Computed values

We ran PBE on ordered Si₀.₅Ge₀.₂₅Sn₀.₂₅ (P3m1) (at 2 GPa) and found that its change in volume is -2.969 %.
When Tl₄PbTe₃ (I4/mcm) (+1.5% biaxial strain in the (001) plane) is calculated with PBEsol (remark: doubtful: the gap is so narrow that the bands may be crossed or inverted), the calculated smallest direct gap is 0.030 eV. As measured, unstrained Tl4PbTe3 (tetragonal, I4/mcm) has a band gap of 0.19 eV (single crystal, ellipsometry / UV-vis diffuse reflectance).
When Ba₂TiSnO₆ (P4/mmm) (-3% biaxial strain in the (110) plane, other dimensions held) is calculated with PBE (remark: doubtful), the mean electron effective mass is 0.68 electron masses.
When cristobalite-type BPO₄ (I4̄) is calculated with PBE, the volume is 11.0 Å³ per atom. In the lab, it shows a volume of 10.38 Å³/atom (diffraction).